{"compound": "hexagonal ThCoAu", "space_group": "P63/mmc", "method": "DFT-PBEsol", "total magnetic moment per atom [Bohr magnetons per atom]": 0.27}
{"compound": "CrMnAs2", "space_group": "Pmc21", "system": "(010) surface, 6.1 Å film", "method": "DFT-PBEsol", "total magnetic moment per atom [Bohr magnetons per atom]": 1.17}
{"compound": "tetragonal FeCoB2", "space_group": "I-4m2", "system": "(1 0 0) slab, t_film = 4.4 Å", "method": "DFT-r2SCAN", "total magnetic moment per atom [Bohr magnetons per atom]": 0.66}
{"compound": "orthorhombic MnCoPd2", "space_group": "Pmmm", "method": "DFT-PBE", "total magnetic moment per atom [Bohr magnetons per atom]": 1.60}
{"compound": "L10 NiPt", "space_group": "P4/mmm", "method": "DFT-PBEsol", "total magnetic moment per atom [Bohr magnetons per atom]": 0.50, "experimental value": "Ni0.5Pt0.5 (alloy, Fm-3m): saturation moment per atom 0.22 μB (average moment per atom)"}
{"compound": "Mg2Fe2Cl2I5Br", "system": "sheet", "method": "DFT-HSE06", "total magnetic moment per atom [Bohr magnetons per atom]": 0.67}
{"compound": "TaNbC", "system": "thin (11-20)-oriented layer, ≈9 Å thick, Ta → V substitution at the outermost Ta sites", "method": "DFT-r2SCAN", "total magnetic moment per atom [Bohr magnetons per atom]": 0.19}
{"compound": "Mn2NiPd3Ge3", "space_group": "Amm2", "method": "DFT-PBEsol", "total magnetic moment per atom [Bohr magnetons per atom]": 0.76}
{"compound": "orthorhombic MnCoSi", "space_group": "Pnma", "method": "DFT-PBE", "total magnetic moment per atom [Bohr magnetons per atom]": 1.17}
{"compound": "monoclinic Fe2NiC", "space_group": "Cc", "method": "DFT-PBEsol", "total magnetic moment per atom [Bohr magnetons per atom]": 0.85}
{"compound": "TmZn", "space_group": "Pm-3m", "system": "(110) surface, 4.9 Å film", "method": "DFT-r2SCAN", "total magnetic moment per atom [Bohr magnetons per atom]": 0.62}
{"compound": "HfTiVN3", "space_group": "Imm2", "system": "(010) surface, 8.7 Å film", "method": "optB88-vdW", "remark": "doubtful", "total magnetic moment per atom [Bohr magnetons per atom]": 0.11}
{"compound": "hexagonal HfVN2", "space_group": "P-6m2", "system": "(11-20) slab, t_film = 3.6 Å", "method": "DFT-PBEsol", "total magnetic moment per atom [Bohr magnetons per atom]": 0.35}
{"compound": "orthorhombic Co3Pd", "space_group": "Imm2", "system": "(1 0 0) slab, t_film = 5.1 Å", "method": "DFT-PBEsol", "total magnetic moment per atom [Bohr magnetons per atom]": 1.49}
{"compound": "tetragonal Ni4ZnCdO8", "space_group": "I-4", "method": "PBEsol+U", "total magnetic moment per atom [Bohr magnetons per atom]": 0.29}
{"compound": "trigonal TiCrS2", "space_group": "P-3m1", "system": "(10-10) slab, t_film = 8.8 Å", "method": "DFT-PBE", "total magnetic moment per atom [Bohr magnetons per atom]": 0.93}
{"compound": "1T-Li2MnO2", "system": "(0001) slab, t_film = 20.9 Å", "method": "PW91", "total magnetic moment per atom [Bohr magnetons per atom]": 1.00}
{"compound": "orthorhombic Mo2Fe", "space_group": "Fmmm", "system": "(0 0 1) slab, t_film = 6.4 Å", "method": "PW91", "total magnetic moment per atom [Bohr magnetons per atom]": 0.80}
{"compound": "tetragonal LiVF4", "space_group": "I41/a", "system": "(1 1 0) slab, t_film = 3.4 Å", "method": "DFT-PBEsol", "total magnetic moment per atom [Bohr magnetons per atom]": 0.33}
{"compound": "CoCl2", "space_group": "P-3m1", "system": "sheet, 3 layers", "method": "DFT (LDA)", "total magnetic moment per atom [Bohr magnetons per atom]": 1.00}
{"compound": "trigonal MnNiSeTe", "space_group": "P3m1", "system": "(11-20) slab, t_film = 5.8 Å", "method": "DFT-PBE", "total magnetic moment per atom [Bohr magnetons per atom]": 0.63}
{"compound": "tetragonal BaCoNiAs2", "space_group": "I-4m2", "method": "DFT (LDA)", "total magnetic moment per atom [Bohr magnetons per atom]": 0.11}
{"compound": "iron diantimonide", "system": "thin (001)-oriented layer, ≈8 Å thick, Fe → Ni substitution at the outermost Fe sites", "method": "rVV10", "total magnetic moment per atom [Bohr magnetons per atom]": 0.22}
{"compound": "C40 vanadium disilicide", "space_group": "P6222", "system": "(0001) slab, t_film = 8.4 Å", "method": "DFT (LDA)", "total magnetic moment per atom [Bohr magnetons per atom]": 0.16}
{"compound": "rhombohedral cobalt aluminide", "space_group": "R-3m", "system": "(11-20) slab, t_film = 6.7 Å", "method": "DFT-PBEsol", "total magnetic moment per atom [Bohr magnetons per atom]": 0.39}
{"compound": "orthorhombic BFN", "space_group": "Pmm2", "method": "RPBE", "remark": "not the ground state", "total magnetic moment per atom [Bohr magnetons per atom]": 0.42}
{"compound": "orthorhombic calcium ruthenium trioxide", "space_group": "Pnma", "method": "DFT-HSE06", "total magnetic moment per atom [Bohr magnetons per atom]": 0.40}
{"compound": "MnCoP", "space_group": "Pnma", "system": "(010) surface, 3.4 Å film", "method": "DFT-PBEsol", "total magnetic moment per atom [Bohr magnetons per atom]": 1.11}
{"compound": "trigonal H2FeO2", "space_group": "P-3m1", "system": "ultrathin sheet, N = 3 layers", "method": "r²SCAN+rVV10", "total magnetic moment per atom [Bohr magnetons per atom]": 0.80}
{"compound": "RbCuBr3", "space_group": "Pbcn", "system": "(010) surface, 18.3 Å film", "method": "DFT-PBEsol", "remark": "not the ground state", "total magnetic moment per atom [Bohr magnetons per atom]": 0.17}
{"compound": "tetragonal Au4CoCuSn2", "space_group": "I4mm", "method": "DFT-PBEsol", "total magnetic moment per atom [Bohr magnetons per atom]": 0.16}
{"compound": "rhombohedral CoPd", "space_group": "R-3m", "system": "(11-20) slab, t_film = 4.0 Å", "method": "DFT-PBE", "total magnetic moment per atom [Bohr magnetons per atom]": 1.17}